First-principles data

As measured, GaP (F-43m) has a volume of 20.24 Å³/atom (diffraction). Within SevenNet-0 (machine-learned potential), cubic GaP is found to have a volume per atom of 20.9 Å^3/atom.

HfPtSi [F-43m] (+1.2% biaxial strain in the (001) plane) was studied in GW (G0W0@PBE), where its calculated electronic band gap equals 1.54 eV.

Within DFT (PBEsol), Pd₂CaP₂ [I4/mmm] (remark: without LO-TO splitting) is found to have a highest-frequency Γ mode without LO–TO splitting of 449 cm-1.

Within DFT (PBEsol), SnPbTe₂ [R3̄m] is found to have a bulk elastic modulus of 46 GPa.

Experiment gives unstrained Be2C (Fm-3m) a volume of 6.77 Å³/atom (diffraction). Within DFT (PBEsol), antifluorite Be₂C (uniaxially strained by +1.6% along [111]) is found to have a volume per atom of 6.8 Å^3/atom.

Within DFT (LDA), WTa [Pm3̄m] (superlattice period 1 + 1) is found to have a volume per atom of 16.3 Å^3/atom.

Experiment gives Mg (P63/mmc) a volume of 23.24 Å³/atom (diffraction). Within DFT (PBE), hcp Mg is found to have a volume per atom of 22.9 Å^3/atom.

AlGa₂PSb₂ [I4̄m2] was studied in WC, where its CBM effective mass equals 0.18 m0.